BSF in R3m, No. 160 / DFT-HSE06 / computed least direct gap 5.88 eV
RbNa₂BO₃ in Pmmn, No. 59 / DFT-HSE06 / computed least direct gap 3.36 eV
cobalt(IV) fluoride in R3̄, No. 148 / r²SCAN+U / computed least direct gap 1.76 eV
calcium tungsten oxide in I4₁/amd, No. 141 / DFT-HSE06 / computed least direct gap 6.12 eV / density 5.24 g/cm³ / energy above competing phases 32 meV/atom [expt.: CaWO4 (I41/a): density = 6.062 g/cm³ (293 K)]
calcium zinc oxysulfide in P3m1, No. 156 / r²SCANh / computed least direct gap 3.97 eV / density 3.70 g/cm³ [expt.: CaZnOS (P63mc): band gap = 4.27 eV (powder, diffuse reflectance); CaZnOS (hexagonal, P63mc): density = 3.66 g/cm³ (calculated from lattice parameters)]
4H-carborundum / r²SCANh / computed least direct gap 4.42 eV / density 3.24 g/cm³ / energy above competing phases -316 meV/atom [expt.: density = 3.21 g/cm³ (mixed 4H and 6H, ceramic, sintered with 1.5 wt% C added, about 0.6 wt% O in powder); SiC (cubic, F-43m): smallest direct gap = 6.0 eV (300 K)]
CuNi₂Sb₂O₆(OH)₄ in P2₁/c, No. 14 / DFT-HSE06 / computed least direct gap 3.48 eV
BeP₂O₄F₄ in P4₁2₁2, No. 92 / DFT-HSE06 / computed least direct gap 8.29 eV